Calculated properties

Compound; Space group; System; Method; Remark; Volume [Å^3/atom]; measured
Si2 Te1; Cmcm; external pressure of 2 GPa; LDA; -; 23; -
Ga1 In1 P1 Sb1; P3m1; -; PBEsol; -; 27; -
As2 O2 S1; C2/c; -; r2SCAN; doubtful: it relaxed to a cell whose proportions differ from the given one's by over 8%; 21; -
As3 Ga8 P1 Sb4; R3m; -; r2SCAN; -; 25; -
cubic manganese hexafluorozirconate; -; +0.5% (001) biaxial strain; r²SCAN+rVV10; -; 17; -
Ag1 Cs1 Po1; P4/nmm; +2% (001) biaxial strain; CAM-B3LYP+SOC; -; 41; -
silicon(II) sulfide; Cmc2_1; +3% (010) biaxial strain; PBEsol+D3(BJ); doubtful: the cell's symmetry or starting geometry may have kept it from a lower structure; 21; -
Ag8 Ni1; I4/mmm; -; MACE-MPA-0 (machine-learned potential); -; 17; -
Na2PbGeCl6; R3; -; MACE-MPA-0 (machine-learned potential); -; 29; -
Pb1 Se2 Te2 Zn3; Pm; -; HSE06; -; 29; -
NbPtGa; F-43m; -; vdW-DF3-opt1; -; 18; -
Ge1 Sb1 Sc1 Te4; R3m; +1.5% (0001) biaxial strain; r²SCAN+rVV10; -; 31; -
Br1 Cs1 H2 Sn1; Cm; -; PET-MAD-S 1.6 (machine-learned potential); -; 30; -
cotunnite hafnium(IV) oxide; -; -1.2% (001) biaxial strain; r²SCAN+SOC; -; 10; unstrained HfO2 (P21/c): volume 11.53 Å³/atom (diffraction)
Al3 Ir2 Mg3 Rh1; P-62m; -; HSE06; -; 15; -
Ca2 Ni1 Rh1 Zn1; Imm2; external pressure of 3 GPa; HISS; -; 19; -